{"compound": "HgCuSe2", "space_group": "I-42d", "method": "r²SCAN", "average volume per atom [Å³/atom]": 24.3}
{"compound": "Ni5Co2Li", "space_group": "Fmm2", "method": "r²SCAN", "average volume per atom [Å³/atom]": 10.6}
{"compound": "GaAcO3", "space_group": "Pm-3m", "method": "r²SCAN", "average volume per atom [Å³/atom]": 12.3}
{"compound": "Al3CoEr2", "space_group": "P6_3/mmc", "method": "r²SCAN", "average volume per atom [Å³/atom]": 18.3}
{"compound": "K6MgH8", "space_group": "Fm-3m", "method": "r²SCAN", "average volume per atom [Å³/atom]": 21.0}
{"compound": "V4Mn5O12", "space_group": "C2/c", "method": "r2SCAN+U", "average volume per atom [Å³/atom]": 11.1}
{"compound": "CsCl-type RhFe", "method": "r²SCAN", "average volume per atom [Å³/atom]": 13.4, "experiment": "volume 13.41 Å³/atom (diffraction)"}
{"compound": "Ni3Hf4P8", "space_group": "P-4m2", "method": "r²SCAN", "average volume per atom [Å³/atom]": 14.8}
{"compound": "GaInS3", "space_group": "Cmc2_1", "method": "HSE06+D3", "average volume per atom [Å³/atom]": 21.5}
{"compound": "AlV2O4", "space_group": "Fd-3m", "method": "r²SCAN", "average volume per atom [Å³/atom]": 10.0, "experiment": "volume 9.82 Å³/atom (diffraction)"}
{"compound": "SnBeAg2Te4", "space_group": "I-42m", "method": "r2SCAN+rVV10", "average volume per atom [Å³/atom]": 29.8}
{"compound": "mullite-type Ga4Bi2O9", "method": "r2SCAN+rVV10", "average volume per atom [Å³/atom]": 12.8, "experiment": "volume 12.96 Å³/atom (diffraction)"}
{"compound": "Al2SeS2", "space_group": "I4_1md", "method": "r2SCAN+rVV10", "average volume per atom [Å³/atom]": 24.0}
{"compound": "NaCl-type LiI", "system": "spin-unpolarized", "method": "r²SCAN", "average volume per atom [Å³/atom]": 27.3, "experiment": "LiI (Fm-3m): volume 27.00 Å³/atom (diffraction)"}
{"compound": "Mn3Ti2Si", "space_group": "P6_3/mmc", "method": "r²SCAN", "average volume per atom [Å³/atom]": 13.5}
{"compound": "Zr5Ru19P12", "space_group": "P-62m", "method": "r²SCAN", "average volume per atom [Å³/atom]": 14.2}
{"compound": "Mn2FeTaO6", "space_group": "Pc", "method": "r²SCAN", "average volume per atom [Å³/atom]": 10.7}
{"compound": "Pb4Ni3La4", "space_group": "R3", "method": "r²SCAN", "average volume per atom [Å³/atom]": 26.5}
{"compound": "Ba4Fe4O11", "space_group": "P1", "method": "r²SCAN", "average volume per atom [Å³/atom]": 13.8}
{"compound": "NiGeO3", "space_group": "R-3", "method": "r2SCAN+U", "average volume per atom [Å³/atom]": 9.6}
{"compound": "Al3NiHf2", "space_group": "R-3m", "method": "r²SCAN", "average volume per atom [Å³/atom]": 16.1}
{"compound": "Au2Pt", "space_group": "P-3m1", "method": "r²SCAN", "average volume per atom [Å³/atom]": 16.7}
{"compound": "BaMg4Si3", "space_group": "P4/mmm", "method": "r²SCAN", "average volume per atom [Å³/atom]": 22.9, "experiment": "volume 22.90 Å³/atom (293 K, diffraction)"}
{"compound": "AgLi3Se2", "space_group": "Ibam", "method": "r²SCAN", "average volume per atom [Å³/atom]": 19.8}